Simulation summary

formula	space group	case	measured	functional	remark	result
monoclinic Zr5S2	C2/c, #15	-	-	r²SCAN	-	formation energy -1.0 eV per atom
rhombohedral Sc2MnTiO6	R3, #146	vanadium at the Ti position, substituted fraction x = 1/4	-	r²SCAN	-	computed widest gap near the Fermi level 0.728 eV; computed gap between filled and empty levels 0.234 eV
hexagonal ZrPo (10-10) surface	P6_3/mmc, #194	16.3-Å-thick slab	-	r2SCAN+SOC	-	work function 3.5 eV
In5Ga2As7	R3m	neutral Ga vacancy (site 2 of 2), 42-atom cell, from the pure elements	-	GGA-PBEsol	doubtful: it relaxed to a cell whose proportions differ from the given one's by over 8%	formation energy 3.2 eV
rhombohedral LaH2I	R-3m, #166	two-dimensional structure, 2 monolayers	-	HSEsol	-	mean electron effective mass 1.05 electron masses
tetragonal TiTaMoAl (110) surface	P4mm, #99	6.9-Å-thick slab	-	HSE	doubtful: it includes the strain energy of another functional's geometry	surface energy 2.5 J/m²
body-centered cubic V (001) surface	-	5.9-Å-thick slab	V (Im-3m): work function = 4.3 eV	LDA	-	work function 4.0 eV
cubic NbRu2Al	Fm-3m, #225	Sb at the Ru position (SbRu), 25% Sb doping	-	HSE12	-	density of states within about 0.4 eV of the Fermi level 0.246 states/eV per atom
orthorhombic SrScAgSeTe2	Cmcm, #63	-	-	r²SCAN	-	computed widest gap near the Fermi level 0.849 eV; computed gap between filled and empty levels 0.849 eV
Cd5Se3Te2	R3m	(010) surface, 6.6 Å film	CdSe0.6Te0.4 (hexagonal, P63mc): band gap = 1.55 eV (film, optical absorption)	HSE	-	computed smallest direct gap 2.228 eV
Al4P2AsSb	P3m1	(11-20) surface, 8.0 Å film	-	r2SCAN+rVV10	-	ionization potential 5.4 eV
orthorhombic SnGe3	Pmm2, #25	neutral vacancy on the Sn sublattice (VSn), cell size N_atoms = 32	-	r²SCAN	-	mean outward shift of the defect site's first shell of neighbours -0.428 Å; largest shift of a host atom 0.607 Å
tetragonal TiAl3	I4/mmm, #139	-	-	vdW-DF-cx	-	density of states within about 0.4 eV of the Fermi level 0.383 states/eV per atom
tetragonal Mg2LaZn4 (100) surface	I4/mmm, #139	3.5-Å-thick slab	-	HISS+SOC	-	density of states within about 0.2 eV of the Fermi level 0.684 states/eV per atom
tetragonal Ba5InSi2	I4/mcm, #140	neutral vacancy on the Si sublattice (VSi), 32-site supercell, all Δμ = 0 relative to the elemental phases	-	r²SCAN	-	formation energy 1.5 eV
CsKZn2As2	P-3m1	-	-	r²SCAN	-	volume 28 Å³ per atom
orthorhombic Sr3As2	Immm, #71	-	-	PET-OMAD-S (machine-learned potential)	-	volume 39 Å³ per atom
monoclinic Ge2N2O	Cm, #8	Se at the Ge position (SeGe), substituted fraction x = 1/12	-	r²SCAN	-	substitution energy 5.0 eV
tetragonal Hf5Fe4Zn (110) surface	P4/mmm, #123	6.6-Å-thick slab	-	GGA-PBEsol	-	density of states within about 0.2 eV of the Fermi level 1.056 states/eV per atom; spin polarisation near the Fermi level -26.30 %; largest spin moment on one atom 1.135 μB
rhombohedral Rh3In4 (10-11) surface	R-3m, #166	11.5-Å-thick slab	-	r²SCAN	-	work function 4.2 eV
tetragonal Co2CuAl3 (110) surface	P4/mmm, #123	10.0-Å-thick slab	-	WC	doubtful: it includes the strain energy of another functional's geometry	surface energy 2.2 J/m²
triclinic Pb7S2Se3Te2	P-1, #2	Sb at the Se position (SbSe) (site 1 of 2), substituted fraction x = 1/6	-	BEEF-vdW	doubtful: it includes the strain energy of another functional's geometry	substitution energy 2.0 eV
monoclinic Pd2Au6Al	C2/m, #12	-	-	GGA-PBEsol	-	volume 16 Å³ per atom
W5MoAlNi	Pmm2	-	-	HSE	-	computed band gap 0.0 eV